| Compound | Space group | System | Functional | Remark | Result | expt. |
|---|---|---|---|---|---|---|
| InPS<sub>4</sub> | I-4 | +1.5% [001] uniaxial strain, lateral dimensions fixed | r²SCAN | - | calculated band gap 2.89 eV | unstrained InPS4 (I-4): band gap = 3.44 eV |
| Mn<sub>2</sub>AlGe | I4mm | - | SevenNet-l3i5 (machine-learned potential) | - | frequency of the lowest Γ-point optical mode (negative values denote imaginary frequencies) 79.02 cm^-1 | - |
| Fr2RbK3H6 | Cm | - | MGGAC | - | direction-averaged hole mass m<sub>h</sub> (harmonic mean) 0.960 m_0 | - |
| La<sub>2</sub>IrGaSb | P4/mmm | - | optB86b-vdW | - | density of states N(E) averaged over approximately E<sub>F</sub> ± 0.2 eV 0.518 states/eV per atom | - |
| HfAuCu<sub>4</sub> | F-43m | at p = 4 GPa | r²SCAN | - | volume per atom 13.3 Å³ per atom | - |
| barium monosilicide | Cmcm | - | HSE06 | without LO-TO splitting | highest phonon wavenumber at q = 0 (without LO–TO splitting) 338 cm^-1 | - |
| AgCNS | R3m | - | PBEsol | - | ΔE<sub>f</sub> 0.28 eV atom⁻¹ | AgCNS (C2/c): formation enthalpy = 88 kJ/mol (298 K) |
| Mg<sub>4</sub>ZnSe<sub>5</sub> | R3m | at the lattice parameters of Mg<sub>4</sub>ZnS<sub>5</sub> | r²SCAN | - | calculated E<sub>g</sub> (direct) 3.116 eV | - |